Q: What does RPBE give for stage-1 RbC₈ (at the lattice parameters of KC₈)?
A: The theoretical E_g is 0.00 eV.
Measurements on unstrained RbC8 (Fddd) find a band gap of 0 eV (a metal, no gap).

Task: estimate the DFT (PBEsol) result for MnCoNi2 in Pmmm (-3% uniaxial strain along [100]).
Answer: a-axis length 2.388 angstrom, b lattice parameter 3.562 angstrom, lattice parameter c 4.927 angstrom, ρ_calc 9.162 g/cm3, average nearest-neighbor distance ⟨d_NN⟩ 2.388 angstrom and d_min(Co–first shell) 2.388 angstrom

Q: What does PET-OMAD-S (machine-learned potential) give for orthorhombic La₂CdPb in Amm2 (remark: without LO-TO splitting)?
A: The highest-frequency Γ mode without LO–TO splitting is 130 cm^-1.

Task: estimate the DFT (PBEsol) result for monoclinic Ga₂PAs in Cm (-1.6% [001] uniaxial strain).
Answer: theoretical min. direct gap 0.865 eV
Measurements on GaP0.5As0.5 (alloy, F-43m) find a smallest direct gap of 2.04 eV (polycrystal, 1e+17 carriers per cm³, 300 K, electroreflectance).

Q: What does DFT (PBEsol) give for rhombohedral Au₆HgSn in R3̄m?
A: The ρ_calc is 17.10 g/cm3, the average nearest-neighbor distance ⟨d_NN⟩ is 2.842 angstrom, the a-axis length is 4.703 angstrom, the lattice parameter c is 22.83 angstrom and the average distance from the Au site to its first coordination shell is 2.961 angstrom.

Task: estimate the DFT-LDA result for baddeleyite-type TaNO (+1.5% [100] uniaxial strain).
Answer: atomic volume 10.5 Å^3/atom
Measurements on unstrained TaNO (P21/c) find a volume of 10.76 Å³/atom (diffraction).

Task: estimate the DFT (PBEsol) result for orthorhombic NbRu in Cmmm.
Answer: ρ_calc 10.45 g/cm3, average nearest-neighbor distance ⟨d_NN⟩ 2.639 angstrom, a-axis length 3.275 angstrom, b lattice parameter 4.545 angstrom, lattice parameter c 4.140 angstrom and shortest interatomic distance involving Ru 2.639 angstrom

Task: estimate the PET-OMat-S (machine-learned potential) result for monoclinic TaVO₅ in C2/m ((001) plane strained biaxially by +2%, remaining dimensions unchanged).
Answer: elastic strain energy 10.71 meV atom⁻¹ and average of the two in-plane principal stresses (tension taken as positive) 4.897 GPa